Co6NiGe (P-6m2) | PBEsol | lattice constant a: 4.959 Å | lattice constant c: 4.012 Å | density: 9.423 g/cm³ | mean distance to the nearest neighbour: 2.458 Å | shortest distance from Co to its first shell of neighbours: 2.449 Å | longest distance from Co to its first shell of neighbours: 2.510 Å
N (Pa-3) | r2SCAN+D3(BJ) (remark: doubtful: two programs disagree under rev-vdW-DF2) | lattice constant a: 5.406 Å [measured: a = 5.67 Å (α, cubic)]
Pt5GaAs (P4/mmm) | r2SCAN | lattice constant a: 3.954 Å | lattice constant c: 7.061 Å | density: 16.84 g/cm³ | mean distance to the nearest neighbour: 2.603 Å | shortest distance from As to its first shell of neighbours: 2.536 Å | longest distance from As to its first shell of neighbours: 2.536 Å
NiPt2Ti3Si3 (P3m1), -1% [11-20] uniaxial strain | r2SCAN | lattice constant a: 4.080 Å | lattice constant c: 10.02 Å | density: 7.830 g/cm³ | mean distance to the nearest neighbour: 2.453 Å | shortest distance from Ni to its first shell of neighbours: 2.380 Å | longest distance from Ni to its first shell of neighbours: 2.483 Å
Fe5Co (Amm2), +0.8% [100] uniaxial strain | PBEsol (remark: doubtful) | lattice constant a: 3.896 Å | lattice constant b: 2.418 Å | lattice constant c: 12.67 Å | density: 9.406 g/cm³ | mean distance to the nearest neighbour: 2.395 Å | shortest distance from Co to its first shell of neighbours: 2.401 Å
GaNaCl3Br (Cm), -2.4% [010] uniaxial strain | r2SCAN | lattice constant a: 9.784 Å | lattice constant b: 9.865 Å | lattice constant c: 7.286 Å | density: 2.635 g/cm³ | mean distance to the nearest neighbour: 2.321 Å | shortest distance from Br to its first shell of neighbours: 2.329 Å
AuLaCa2Te4 (P2/m) | r2SCAN | lattice constant a: 7.800 Å | lattice constant b: 4.500 Å | lattice constant c: 7.926 Å | density: 5.947 g/cm³ | mean distance to the nearest neighbour: 3.091 Å | β of the conventional cell: 111.6 °
WLuCa2O6 (C2/m) | PBEsol | lattice constant a: 9.620 Å | lattice constant b: 5.700 Å | lattice constant c: 5.636 Å | density: 6.980 g/cm³ | mean distance to the nearest neighbour: 2.061 Å | β of the conventional cell: 124.5 °
WCo6Al5 (Cmmm), no spin | PBEsol | lattice constant a: 4.073 Å | lattice constant b: 12.19 Å | lattice constant c: 5.631 Å | density: 7.987 g/cm³ | mean distance to the nearest neighbour: 2.462 Å
MoTa5 (Cmmm), under 16 GPa pressure | r2SCAN | lattice constant a: 4.537 Å | lattice constant b: 13.63 Å | lattice constant c: 3.203 Å | density: 16.77 g/cm³ | mean distance to the nearest neighbour: 2.746 Å
CF-type Al2CaO4 | r2SCAN | lattice constant a: 8.914 Å | lattice constant b: 2.868 Å | lattice constant c: 10.32 Å | density: 3.978 g/cm³ | mean distance to the nearest neighbour: 1.973 Å | shortest distance from O to its first shell of neighbours: 1.891 Å [measured: a = 8.92, b = 2.871, c = 10.316 Å (powder, X-ray diffraction, on the paper's own axes); Al2CaO4 (P21/c): density = 2945 kg/m³ (X-ray)]
wurtzite InN (P63mc), +2.25% biaxial strain in the (0001) plane | r2SCAN | lattice constant a: 3.631 Å | lattice constant c: 5.624 Å | density: 6.663 g/cm³ | mean distance to the nearest neighbour: 2.183 Å | shortest distance from In to its first shell of neighbours: 2.183 Å | longest distance from In to its first shell of neighbours: 2.189 Å [measured: unstrained InN (P63mc): a = 3.533, c = 5.693 Å (300 K); unstrained InN (wurtzite, P63mc): density = 6.88 g/cm³ (300 K)]
C16H22O8 (P-1), under 2 GPa pressure | r2SCAN+D3(BJ) (remark: doubtful: two programs disagree under rVV10) | lattice constant a: 6.302 Å | lattice constant b: 7.296 Å [measured: C16H22O8 (P-1): a = 7.752, b = 9.354, c = 6.814 Å (293 K, X-ray diffraction, on the paper's own axes)]
AgCsC2 (P42/mmc) | PBEsol | lattice constant a: 5.235 Å | lattice constant c: 8.501 Å | density: 3.774 g/cm³ | mean distance to the nearest neighbour: 1.980 Å [measured: a = 5.247 Å]
GaMn4C2As (P-6m2), in the ferromagnetic phase | PBEsol | lattice constant a: 2.933 Å | lattice constant c: 11.60 Å | density: 7.465 g/cm³ | mean distance to the nearest neighbour: 2.107 Å
CaCu5-type Co5Y | PBEsol | lattice constant a: 4.829 Å | lattice constant c: 3.893 Å | density: 8.100 g/cm³ | mean distance to the nearest neighbour: 2.460 Å [measured: a = 4.94, c = 3.98 Å, density = 7.6 g/cm³ (X-ray density)]
NbHf3CN3 (Amm2) | r2SCAN | lattice constant a: 3.199 Å | lattice constant b: 6.410 Å | lattice constant c: 9.060 Å | density: 12.20 g/cm³ | mean distance to the nearest neighbour: 2.232 Å | shortest distance from C to its first shell of neighbours: 2.198 Å
Zn2Cu2Sr3As4 (P-3m1) | r2SCAN | lattice constant a: 4.240 Å | lattice constant c: 15.83 Å | density: 5.528 g/cm³ | mean distance to the nearest neighbour: 2.685 Å
C4H9NO4Se (Pc), +1.6% biaxial strain in the (001) plane | r2SCAN+D3(BJ) | lattice constant a: 7.234 Å | lattice constant b: 4.927 Å | lattice constant c: 11.94 Å | density: 1.906 g/cm³ | mean distance to the nearest neighbour: 1.153 Å | shortest distance from H to its first shell of neighbours: 1.023 Å
C34H20F4O2 (P-1), under 6 GPa pressure | r2SCAN+D3(BJ) | lattice constant a: 5.742 Å | lattice constant b: 8.655 Å | lattice constant c: 10.96 Å | density: 1.872 g/cm³ | mean distance to the nearest neighbour: 1.171 Å | shortest distance from C to its first shell of neighbours: 1.073 Å [measured: C34H20F4O2 (P-1): a = 6.081, b = 9.267 Å (single crystal, 93.1 K, single-crystal X-ray diffraction, on the paper's own axes)]
MnMoAs (F-43m) | r2SCAN | lattice constant a: 5.609 Å | density: 8.502 g/cm³ | mean distance to the nearest neighbour: 2.429 Å
Fe2ZnSi (P4/mmm), +1.5% uniaxial strain along [001] | PBEsol | lattice constant a: 2.750 Å | lattice constant c: 5.829 Å | density: 7.726 g/cm³ | mean distance to the nearest neighbour: 2.388 Å | shortest distance from Zn to its first shell of neighbours: 2.524 Å | longest distance from Zn to its first shell of neighbours: 2.915 Å
WV2Se4Te2 (P3m1), spins ferromagnetic | rev-vdW-DF2 | lattice constant a: 3.394 Å | lattice constant c: 20.28 Å | density: 7.031 g/cm³ | mean distance to the nearest neighbour: 2.582 Å
MgPb5Se3Te3 (P3m1), (11-20)-plane biaxial strain: -3% | HSE06 | lattice constant a: 4.330 Å | lattice constant c: 21.08 Å | density: 7.924 g/cm³ | mean distance to the nearest neighbour: 2.975 Å | shortest distance from Pb to its first shell of neighbours: 2.989 Å | longest distance from Pb to its first shell of neighbours: 3.217 Å
C24H20Si (P-421c) | HSE06+D3 | lattice constant a: 11.47 Å | lattice constant c: 6.647 Å | density: 1.277 g/cm³ | mean distance to the nearest neighbour: 1.129 Å | shortest distance from H to its first shell of neighbours: 1.083 Å | longest distance from H to its first shell of neighbours: 1.085 Å [measured: a = 11.448, c = 7.064 Å (293 K, diffraction)]
Zr2TiMoN4 (P2/m), +3% biaxial strain in the (100) plane | r2SCAN | lattice constant a: 5.251 Å | lattice constant b: 3.255 Å | lattice constant c: 5.671 Å | density: 7.010 g/cm³ | mean distance to the nearest neighbour: 2.215 Å | shortest distance from Ti to its first shell of neighbours: 2.179 Å
GaPd6Zr (Amm2) | r2SCAN | lattice constant a: 7.849 Å | lattice constant b: 5.602 Å | lattice constant c: 16.78 Å | density: 10.80 g/cm³ | mean distance to the nearest neighbour: 2.742 Å | shortest distance from Pd to its first shell of neighbours: 2.665 Å
C6H10Cl4N4Pt (P-1), under 1.5 GPa pressure | HSE06+D3 | lattice constant a: 6.897 Å | lattice constant b: 6.872 Å | lattice constant c: 7.114 Å | density: 2.713 g/cm³ | mean distance to the nearest neighbour: 1.271 Å | shortest distance from Pt to its first shell of neighbours: 2.291 Å [measured: C6H10Cl4N4Pt (P-1): a = 7.022 Å (293 K, powder X-ray diffraction, on the paper's own axes)]
Ga5FeU (P4/mmm) | PBEsol | lattice constant a: 4.200 Å | lattice constant c: 6.593 Å | density: 9.174 g/cm³ | mean distance to the nearest neighbour: 2.586 Å | shortest distance from Fe to its first shell of neighbours: 2.451 Å | longest distance from Fe to its first shell of neighbours: 2.451 Å [measured: a = 4.261, c = 6.734 Å (HoGa5Co type)]
ordered Ge1.5Si0.5C (Imm2), under 5 GPa pressure | r2SCAN | lattice constant a: 3.335 Å | lattice constant b: 3.527 Å | lattice constant c: 15.20 Å | density: 5.016 g/cm³ | mean distance to the nearest neighbour: 2.074 Å | shortest distance from Si to its first shell of neighbours: 2.282 Å
C11H7N (P21) | r2SCAN+D3(BJ) | lattice constant a: 3.855 Å | lattice constant b: 13.48 Å | lattice constant c: 7.296 Å | density: 1.363 g/cm³ | mean distance to the nearest neighbour: 1.141 Å | β of the conventional cell: 100.2 °
Si5CSn4 (R3m) | r2SCAN | lattice constant a: 4.040 Å | lattice constant c: 49.86 Å | density: 4.435 g/cm³ | mean distance to the nearest neighbour: 2.407 Å | shortest distance from Sn to its first shell of neighbours: 2.211 Å | longest distance from Sn to its first shell of neighbours: 2.605 Å